Compound, Space group, Case, Theory, Remark, Result, measured
Rb3TaSe4, "I-42m, #121", -, PET-OMat-S (machine-learned potential), -, formation energy per atom -1.07 eV/atom, -
CaMg2Sb2, P-3m1, -, PBEsol, -, lattice parameter a 4.637 Å; length of lattice vector c 7.453 Å; theoretical density 3.974 g/cm3; average nearest-neighbor distance ⟨dNN⟩ 2.917 Å; shortest Ca–X distance (X in the first shell) 3.226 Å; longest center-to-vertex distance in the Ca coordination polyhedron 3.226 Å, "a = 4.66, c = 7.58 Å (diffraction), density = 3.95 g/cm³ (Al2CaSi2 type, direct density measurement)"
zincblende indium monophosphide, "F-43m, #216", -, MACE-MPA-0 (machine-learned potential), -, bulk elastic modulus 69 GPa, bulk modulus = 72.5 GPa
NaTl-type LiCd, "Fd-3m, #227", -, r2SCAN, -, average DOS within approximately ±0.2 eV of the Fermi level 0.315 states/eV per atom; avg. Fermi velocity vF 10.80 10⁵ m/s, -
Ga5AlP4As2, P3m1, -1.6% uniaxial strain along [11-20], HSE06@PBE, -, calculated smallest direct gap 1.510 eV, -
ordered WSe1.5S0.5, -, "atomically thin sheet, isotropic in-plane strain of +1%", PBEsol, -, hole eff. mass (directional harmonic avg.) 0.427 m_0; strain energy 2.718 meV atom⁻¹; average in-plane stress (tensile positive) 1.543 N/m, -
B8N7P, Pm, -, PBEsol, -, formation energy per atom -0.99 eV/atom, -
YCo3B2, "P6/mmm, #191", (0001) plane strained biaxially by +2%, PBE, -, lattice parameter a 5.100 Å; length of lattice vector c 2.963 Å; theoretical density 7.147 g/cm3; average nearest-neighbor distance ⟨dNN⟩ 2.231 Å; shortest Y–X distance (X in the first shell) 2.945 Å; longest center-to-vertex distance in the Y coordination polyhedron 2.963 Å, "unstrained YCo3B2 (P6/mmm): a = 5.033, c = 3.038 Å (diffraction)"
GaVCSn, "P3m1, #156", at the lattice parameters of GaVCGe, PBE, -, average DOS within approximately ±0.2 eV of the Fermi level 0.637 states/eV per atom; avg. Fermi velocity vF 2.705 10⁵ m/s, -
HfSiCSn, Pmm2, -, PET-OMAD-S (machine-learned potential), without LO-TO splitting, ω_max(Γ) 798 cm-1, -
ordered Na0.5Li0.5Cl, "P4/mmm, #123", -, TPSS, -, c13 13.45 GPa; c33 52.95 GPa; c44 15.92 GPa; Poisson's ratio from the Hill-averaged bulk and shear moduli 0.232; longitudinal acoustic velocity (polycrystalline average) 4.925 km s⁻¹; isotropic aggregate VS 2.910 km s⁻¹, -
ZrNbN2, "P-6m2, #187", -, PBE, -, lattice parameter a 3.070 Å; length of lattice vector c 5.572 Å; theoretical density 7.748 g/cm3; average nearest-neighbor distance ⟨dNN⟩ 2.236 Å; shortest Zr–X distance (X in the first shell) 2.292 Å; longest center-to-vertex distance in the Zr coordination polyhedron 2.292 Å, -
Hf2ZrTiO8, "C222, #21", (001) plane strained biaxially by +4.5%, PBEsol, -, calculated bandgap energy 2.89 eV, -
V2AlO4, "I41/amd, #141", -, PBE, -, volume per atom 10.2 Å^3/atom, V2AlO4 (Fd-3m): volume = 9.82 Å³/atom (diffraction)
beta-trigermanium tetranitride, "P63/m, #176", -, r2SCAN, -, calculated bandgap energy 2.60 eV, -
Mg3CdZn2S6, "P3m1, #156", -, r2SCAN, doubtful: it includes the strain energy of another functional's geometry, formation energy per atom -1.29 eV/atom, -